First-principles data

Cu7 O32 Ti1 V8 (P1) / r²SCAN+U+rVV10 (remark: the magnetic order is undecided) / largest atomic moment: 0.67 μB / magnetisation: 0.02 T / lead of parallel spins over the best other order: 0.0 meV per magnetic atom
Mn3Co4Ga (I4/mmm) / r2SCAN meta-GGA / largest atomic moment: 3.12 μB / magnetisation: 1.55 T / size of the spin polarisation at Fermi level: 72 %
Hf3Zr3N (Fd-3m) / r2SCAN meta-GGA / largest atomic moment: 0.60 μB / magnetisation: 0.16 T / size of the spin polarisation at Fermi level: 14 % / lead of parallel spins over the best other order: 25 meV per magnetic atom
Mg2 Mn1 O6 W1 (R3) / PBE0 / largest atomic moment: 4.11 μB / magnetisation: 0.00 T / lead of parallel spins over the best other order: -5 meV per magnetic atom
hexagonal MnPtGa / r2SCAN meta-GGA / largest atomic moment: 4.03 μB / magnetisation: 1.05 T / size of the spin polarisation at Fermi level: 2 % / lead of parallel spins over the best other order: 8 meV per magnetic atom [experimental value: saturation moment per atom 1.05 μB (Ni2In type, powder, magnetometry)]
Mg8 O32 P8 Pr1 Sr3 (P1) / DFT (PBEsol) (remark: 4f moments left out; the magnetic order is undecided) / largest atomic moment: 0.08 μB / magnetisation: 0.02 T
Al20 U1 V2 (Fd-3m) / r2SCAN meta-GGA (remark: the magnetic order is undecided) / largest atomic moment: 2.24 μB / magnetisation: 0.00 T / size of the spin polarisation at Fermi level: 0.00 %
Co7 Fe9 (Pm-3m) / r2SCAN meta-GGA / largest atomic moment: 3.04 μB / magnetisation: 2.45 T / size of the spin polarisation at Fermi level: 27 % / lead of parallel spins over the best other order: 115 meV per magnetic atom
Br1 Gd3 O8 Si2 (Ima2) / r2SCAN meta-GGA / largest atomic moment: 6.88 μB / magnetisation: 0.00 T / lead of parallel spins over the best other order: -2 meV per magnetic atom
Gd3Tl5 (Cmcm) / r2SCAN meta-GGA / largest atomic moment: 7.25 μB / magnetisation: 0.00 T / size of the spin polarisation at Fermi level: 0.00 % / lead of parallel spins over the best other order: -26 meV per magnetic atom
Ce3 Si4 (Immm) / r2SCAN meta-GGA / largest atomic moment: 1.04 μB / magnetisation: 0.14 T / size of the spin polarisation at Fermi level: 0.00 %
MnNi3Ga (Cmmm) / r2SCAN meta-GGA / largest atomic moment: 3.57 μB / magnetisation: 0.00 T / size of the spin polarisation at Fermi level: 0.00 % / lead of parallel spins over the best other order: -90 meV per magnetic atom
Gd1 In2 Rh1 (Cmcm) / r2SCAN meta-GGA / largest atomic moment: 7.10 μB / magnetisation: 0.99 T / size of the spin polarisation at Fermi level: 16 % / lead of parallel spins over the best other order: 13 meV per magnetic atom
As1 Fe15 Ti16 (Fm-3m) / r2SCAN meta-GGA / largest atomic moment: 2.05 μB / magnetisation: 0.22 T / size of the spin polarisation at Fermi level: 11 %
O4 Si1 V2 (Fd-3m) / r2SCAN meta-GGA / largest atomic moment: 2.05 μB / magnetisation: 0.00 T / lead of parallel spins over the best other order: -448 meV per magnetic atom
spinel CoCr2O4 (Fd-3m) / r²SCAN+rVV10 / largest atomic moment: 2.41 μB / magnetisation: 0.49 T / lead of parallel spins over the best other order: -86 meV per magnetic atom [experimental value: saturation moment per atom 0.0257 μB (spinel, 4 K)]